First-principles data

According to GLLB-SC, Li2NbBiO6 in R3 has a hole effective mass (harmonic mean over directions) of 2.170 m_e.

At the HSE06@PBE level, MgAg2SiS4 in I-4 (+1.5% (001) biaxial strain) shows a calculated Eg^dir of 3.096 eV.

According to PW91, B11 ZrAg in P4/nmm has a calculated electronic band gap of 0.00 eV.

At the GGA-PBE level, LaTiO2S in P4/mmm shows a density of states within about 0.2 eV of the Fermi energy of 0.388 states/eV per atom.

At the GFN1-xTB (tight binding) level, CuPt-ordered GaAlAs2 shows an average volume per atom of 22.8 Å^3/atom.

At the PET-MAD-S 1.6 (machine-learned potential) level, SnGe2N4 in Imma (remark: without LO-TO splitting) shows an ω_max(Γ) of 801 cm-1.

At the PBE+U level, Ni3Ta2O8 in P-1 shows a largest local magnetic moment (spin contribution) of 1.800 μB.

According to GGA-PBE, beta-Mn3Al9Si has an average volume per atom of 14.2 Å^3/atom.

According to GGA-PBEsol, TlKPb2I6 in P4/mmm has a me* of 0.16 m_e.

At the GGA-PBE level, Fe3Co2Pd5 in C2/m shows a net spin moment of 1.45 Bohr magnetons per atom.

According to GGA-PBEsol, W2MoO9 in P4/mmm has an average volume per atom of 13.7 Å^3/atom.

At the optB88-vdW level, cubic titanium carbide shows an average volume per atom of 10.2 Å^3/atom. Measurements on TiC (Fm-3m) find a volume of 10.13 Å³/atom (diffraction).